First-principles data

Within DFT-PBE, KNaSe (space group Pnma) is found to have a lattice parameter a of 8.148 Å, a cell length b of 4.833 Å, a c lattice constant of 8.797 Å, a mass density of 2.705 g/cc, a nearest-neighbor distance averaged over all atoms of 3.086 Å and a closest atom–atom distance of 2.959 Å. When KNaSe (Pnma) is measured, a = 8.063, b = 4.817, c = 8.651 Å (diffraction, on the paper's own axes). The (100) face of Ti2CSi (space group Imm2) (4.4 Å thick) was studied in DFT-PBEsol, where its work function φ equals 4.29 eV. Within DFT-PBEsol, MnFe6 (space group C2/m) (remark: doubtful) is found to have a closest atom–atom distance of 2.411 Å. Within DFT-PBE, In-site Cd in In2GaAlO6 (space group P-6m2) (substituted fraction x = 1/6) is found to have a total spin moment per cell of 1 Bohr magnetons and a maximum atom-resolved spin moment of 0.099 Bohr magnetons. Within PBE+D3(BJ), a 2D sheet of 3R-MoSe2 (space group R3m) (number of layers: 2) is found to have a nearest-neighbor distance averaged over all atoms of 2.527 Å, a z_max − z_min of the atomic positions of 9.703 Å and an avg. interlayer spacing of 6.355 Å. The (11-20) face of In5PAsSb3 (space group R3m) (4.5 Å thick) was studied in DFT-PBEsol, where its nearest-neighbor distance averaged over all atoms equals 2.643 Å, its slab thickness between the outermost nuclei equals 3.142 Å and its closest atom–atom distance equals 2.493 Å. The (001) face of In (space group I4/mmm) (11.3 Å thick) was studied in DFT-r2SCAN, where its nearest-neighbor distance averaged over all atoms equals 3.326 Å and its slab thickness between the outermost nuclei equals 9.241 Å. The (11-20) surface of Sn2SeTe (space group R-3m) (4.3 Å film) was studied in DFT-PBEsol, where its electron affinity equals 3.75 eV. Mg2ZnO3 (space group C2/m) was studied in PET-OMAD-S (machine-learned potential), where its volume per atom equals 9.5 Å³/atom. A 2D sheet of 4Hc-TaSe2 (space group P63mc) (1L) was studied in rev-vdW-DF2, where its DOS within ~0.2 eV of EF equals 0.809 states/eV per atom. Within DFT-PBE, a neutral Se monovacancy (site 3 of 4) in NbW3S4Se4 (space group P3m1) (pure-element reservoirs, 36-atom supercell) (remark: doubtful: it includes the strain energy of another functional's geometry) is found to have a defect formation energy of 2.65 eV. YAgMg (space group P31m) was studied in DFT-r2SCAN, where its DOS within ~0.4 eV of EF equals 0.809 states/eV per atom. Within DFT-PBE, WMo (space group Cmmm) is found to have a DOS within ~0.2 eV of EF of 0.532 states/eV per atom and an average Fermi velocity of 7.765 10⁵ m/s. Co-site Mn in CoAl4 (space group R-3m) (Mn doping level: 25%) was studied in DFT-PBE, where its DOS within ~0.4 eV of EF equals 0.513 states/eV per atom, its spin polarisation near the Fermi level equals -11.86 %, its total spin moment per cell equals 4.377 Bohr magnetons and its maximum atom-resolved spin moment equals 2.759 Bohr magnetons. Mg4GeSiO8 (space group P3m1) was studied in mBJ, where its theoretical maximum gap around the Fermi energy equals 6.373 eV and its theoretical HOMO-LUMO gap equals 6.373 eV. Within SevenNet-0 (machine-learned potential), MgSn3Ge2Si2N8 (space group P1) is found to have an E_f of -0.32 eV per atom. Within DFT-PBE, the (010) face of Zr2NiP (space group P21/m) (5.5 Å thick) is found to have a nearest-neighbor distance averaged over all atoms of 2.464 Å, a slab thickness between the outermost nuclei of 3.762 Å and a closest atom–atom distance of 2.335 Å. Neutral antisite Se on the Mo sublattice in TiMoS2Se2 (space group P3m1) (24-atom host supercell) was studied in GFN1-xTB (tight binding) (remark: doubtful: it relaxed to a cell whose proportions differ from the given one's by over 8%), where its DOS within ~0.4 eV of EF equals 0.648 states/eV per atom. The (001) face of orthorhombic MnP (5.8 Å thick) was studied in DFT-PBE, where its DOS within ~0.2 eV of EF equals 0.814 states/eV per atom, its spin polarisation near the Fermi level equals -36.88 % and its maximum atom-resolved spin moment equals 2.347 Bohr magnetons. The (11-20) face of Cs2O (space group R-3m) (10.6 Å thick) was studied in DFT-PBE, where its surface energy σ equals 0.16 J/m². HfSnS4 (space group P21) was studied in PET-OMAD-S (machine-learned potential), where its E_f equals -0.88 eV per atom. Within DFT-PBE, TaSiC2 (space group P63mc) (remark: without LO-TO splitting) is found to have a maximum zone-center phonon frequency (no LO-TO splitting) of 696 cm⁻¹. Within DFT-PBEsol, CsKGeF6 (space group P3m1) is found to have a volume per atom of 17.3 Å³/atom. Within DFT-PBE, the (0001) face of Mg3Cd (space group P63/mmc) (5.1 Å thick) is found to have a nearest-neighbor distance averaged over all atoms of 3.104 Å, a slab thickness between the outermost nuclei of 2.594 Å and a closest atom–atom distance of 3.104 Å.